Formula	Space group	Method	Volume per atom [Å3/atom]	measured
HfTiSi4	Amm2	PET-OMAD-S (machine-learned potential)	14.9	-
In5GaAsSb5	Cm	PBE+D3	33.7	-
CoPtNi	Imm2, No. 44	PET-OMat-S (machine-learned potential)	12.6	-
ordered Hf₀.₅Zr₀.₅O₂	Pc, No. 7	r²SCAN+D3(BJ)-ATM	11.2	-
rock-salt ScN	Fm-3m	DFT (PBEsol)	11.1	volume = 10.94 Å³/atom (diffraction)
Ga₂AlSb₃	Imm2, No. 44	PET-OMat-S (machine-learned potential)	30.1	-
ordered Cd₀.₅Hg₀.₅Te	P3m1, No. 156	MACE-MPA-0 (machine-learned potential)	36.9	-
RuIr	P-6m2	MACE-MPA-0 (machine-learned potential)	14.1	-